Calculated properties

When orthorhombic LaCdO$_{2}$I in Cmc2$_{1}$ is calculated with vdW-DF3-opt2, the theoretical band gap is 1.9 eV. We ran DFT-HSE06 on rock salt lithium chloride and found that its theoretical band gap is 7.8 eV. As measured, it has a band gap of 9.4 eV (rock salt, mostly low-temperature values). When rhombohedral C$_{2}$H in R$\bar{3}$m is calculated with DD-RSH-CAM, the theoretical band gap is 5.7 eV. When monoclinic AsSeCl in P2$_{1}$/c is calculated with HSE06+D3, the theoretical band gap is 1.8 eV. We ran G0W0 with spin-orbit coupling on monoclinic SrTiGeO$_{5}$ in Cc and found that its theoretical band gap is 5.1 eV. When Rb2C6H in R-3m is calculated with r2SCAN+rVV10, the theoretical band gap is 0.0 eV. We ran DFT-r2SCAN on RbK2Si3B2O10Cl in P1 and found that its theoretical band gap is 5.8 eV. We ran DFT-HSE06 on orthorhombic KNaTe$_{3}$ in Pmmn and found that its theoretical band gap is 0.8 eV. We ran DFT-PBEsol on hexagonal MgPdSn in P6$_{3}$mc and found that its theoretical band gap is 0.0 eV. When trigonal YAgSe$_{2}$ in P$\bar{3}$m1 is calculated with r2SCAN+rVV10, the theoretical band gap is 1.4 eV. We ran DFT-HSE06 on rhombohedral bismuth indate in R3c and found that its theoretical band gap is 4.3 eV. When AuCrS2 in R-3m is calculated with DFT-r2SCAN, the theoretical band gap is 1.2 eV. When hexagonal SrGa$_{2}$As$_{2}$ in P6$_{3}$/mmc is calculated with DFT-HSE06, the theoretical band gap is 0.4 eV. We ran DFT-HSE06 on monoclinic Y$_{2}$MgTe$_{4}$ in P2/m and found that its theoretical band gap is 1.2 eV. We ran DFT-HSE06 on monoclinic bismuth triiodide in C2/m and found that its theoretical band gap is 2.2 eV. Experiment gives BiI3 (R-3) a band gap of 1.67 eV. When monoclinic Sr$_{2}$Sb$_{2}$O$_{2}$Se$_{3}$ in C2/m is calculated with DFT-HSE06, the theoretical band gap is 1.1 eV. In the lab, Sr2Sb2O2Se3 (P21/c) shows an optical gap of 1.72 eV (at an unstated temperature, by diffuse reflectance, on a powder).